Calculated properties

Be₂PbSiP₄(110) surface [#82]
functional: band alignment in G0W0 (on r2SCAN's bands)
remark: from the mean of two faces 0.4 eV apart
G₀W₀ ionisation potential (IP): 6.02 eV
EA (G0W0): 5.22 eV

NaAlO2 [Pna21], (100) surface
functional: RPBE
RPBE adsorption energy of H: 0.01 eV

MgTa2O4 [Pnnm]
functional: hybrid DFT (HSE06)
theoretical minimum direct band gap: 2.55 eV

beta-InSe
functional: HSE06+D3
theoretical band gap: 1.21 eV
experimental value: band gap = 1.34 eV (as the energy of the lowest free exciton, at 17 K, by optical absorption, on a single crystal)

ScPd₂Sn₂(011) surface [#59]
functional: DFT (r2SCAN)
work function Φ: 3.48 eV

Ir3Ag7 [Cmmm]
functional: DFT (r2SCAN)
remark: with most of the surface rearranged
elongation ratio of the Wulff shape: 1.047
degree of flatness of the equilibrium particle shape: 1.04
relative area of the most exposed facet family in the Wulff construction: 30 %
area-weighted mean surface energy from the Wulff construction: 1.17 J m-2
formation energy of a 5 nm nanoparticle: 0.549 eV per atom
equilibrium crystal shape (ECS) sphericity Ψ: 0.96

MnAsO₄ [#14]
functional: r2SCAN+U
theoretical band gap: 1.38 eV

Fe₂Co₂In [#166]
functional: DFT (r2SCAN)
max. atomic moment: 2.98 μ_B
magnetic polarization J: 1.62 T
absolute value of the spin polarization at EF: 48 %
energy of the lowest non-ferromagnetic order relative to the ferromagnetic state: 108 meV per magnetic atom

K₂Hg₂NiBr₈ [#12]
functional: r2SCAN+rVV10
magnetization M: 0.00 μB per atom

V₆O₁₃ [#69]
functional: DFT (r2SCAN)
remark: the magnetic order is undecided
magnetization M: 0.00 μB per atom

Sc₅Co₂Ir(111) surface [#140]
functional: DFT (r2SCAN)
work function Φ: 3.13 eV

LaSeS₅ [#1]
functional: hybrid DFT (HSE06)
theoretical minimum direct band gap: 1.98 eV
theoretical fundamental gap including spin–orbit effects: 1.90 eV

PmCu₃ [#194]
functional: DFT (r2SCAN)
density ρ: 7.96 g/cm3
energy relative to competing phases: 79 meV atom⁻¹
DOS at EF: 0.58 per eV per atom

La₂SnO [#129]
functional: DFT (r2SCAN)
enthalpy of formation: -2.08 eV per atom

Ba₁₂Si₃O₅(100) surface [#230]
functional: DFT (r2SCAN)
r²SCAN adsorption energy E_ads of molecularly adsorbed H₂: -0.18 eV

Li₄Mn₃V₃Sb₂O₁₆ [#1]
functional: r2SCAN+U
remark: the magnetic order is undecided
max. atomic moment: 4.03 μ_B
magnetic polarization J: 0.24 T
energy of the lowest non-ferromagnetic order relative to the ferromagnetic state: -6 meV per magnetic atom

HfTiN2 [C2/m], (31-1) surface
functional: DFT (r2SCAN)
work function Φ: 2.33 eV

Ta₅Ga₂Si [#140]
functional: DFT (r2SCAN)
shear modulus G: 99 GPa
Young's modulus of elasticity: 255 GPa

L12 TiPt₃(111) surface [#221]
functional: RPBE
remark: on (111), O next to Ti, H to Pt and Ti
ΔE‡(H₂O* dissociation, RPBE): 0.52 eV
H₂O dissociation TS energy (RPBE): -0.016 eV

BaMg₂O₃ [#36], treated as non-magnetic
functional: DFT (r2SCAN)
density ρ: 4.31 g/cm3
crystal binding energy relative to isolated atoms: 5.14 eV per atom

CeHf₇O₁₆(13̄1) surface [#2]
functional: DFT (r2SCAN)
specific surface energy: 1.31 J m-2

Li₃SmCl₆ [#146]
functional: r2SCAN+rVV10
shear modulus G: 13 GPa
Young's modulus of elasticity: 35 GPa

Y₄InS₂ [#63]
functional: DFT (r2SCAN)
theoretical band gap: 0.00 eV

GaTaF₆ [#15], treated as non-magnetic
functional: DFT (r2SCAN)
enthalpy of formation: -3.06 eV per atom

BaRuGa₃(310) surface [#221]
functional: DFT (PBEsol)
work function Φ: 3.64 eV

Hf₁₃Ti₂₆C₂₆O [#148], treated as non-magnetic
functional: DFT (r2SCAN)
density ρ: 7.58 g/cm3
crystal binding energy relative to isolated atoms: 7.05 eV per atom
DOS at EF: 0.454 per eV per atom

Mg2GeSiN4 [Pc]
functional: DFT (r2SCAN)
electron effective mass m*: 0.32 m_0

Ir₃Si [#140]
functional: DFT (r2SCAN)
compression modulus: 321 GPa

defect chalcopyrite CdGa₂S₄
functional: r2SCAN+rVV10
enthalpy of formation: -0.84 eV per atom

InTaSe₂ [#187], wavelength: 633, thickness: 10
functional: r2SCAN+rVV10, from the optical spectrum
plasma frequency of the conduction electrons: 3.55 eV

Ca₂In₂O₅ [#62]
functional: HSE06 with spin-orbit coupling where it matters, over all directions
electron effective mass m*: 0.38 m_0

TiSBr [Pmmn]
functional: r2SCAN+rVV10
sliding energy barrier: 6.09 meV Å⁻²
interlayer slip barrier (harder-to-shear interface if there are two): 6.09 meV Å⁻²